Simulation summary

| Compound | Space group | System | Functional | Result | expt. |
|---|---|---|---|---|---|
| Ga2 In1 O6 Sc1 | P-3m1 | (10-10) slab, 8.6 Å film | GGA-PBEsol | EA 4.51 eV | - |
| Al2 Cu1 | P-3m1 | - | PET-OMat-S (machine-learned potential) | cell volume per atom 14.6 Å^3/atom | Al2 Cu1 (I4/mcm): volume = 14.96 Å³/atom (diffraction) |
| Mg1 S1 Sn1 Te1 | R3m | (11-20) slab, 14.2 Å film | LDA | specific surface energy 0.52 J/m² | - |
| ordered CdS0.5Se0.5 | R-3m | neutral v(Se) defect, 28-atom cell, from the pure elements | r²SCAN | defect formation enthalpy ΔHf 2.31 eV | - |
| Hg1 Ni2 Si1 | P4/mmm | (110) slab, 4.0 Å film | GGA-PBE | avg. NN distance rNN 2.469 Å; vertical distance between the film's topmost and bottommost nuclei 2.382 Å; shortest nearest-neighbor distance 2.325 Å | - |
| Ge1 Si5 W3 | Fmm2 | (010) slab, 13.7 Å film | r2SCAN+SOC | work function φ 4.28 eV | - |
| CrVO4-III | - | (110) slab, 13.8 Å film | GGA-PBEsol | theoretical band gap 0.18 eV | bulk CrVO4 (orthorhombic CrVO4-type (phase III), Cmcm): band gap = 2.62 eV (powder, 300 K, optical absorption) |
| Re1 S1 Se3 V1 | - | sheet | LDA | heat of formation -0.64 eV atom⁻¹ | - |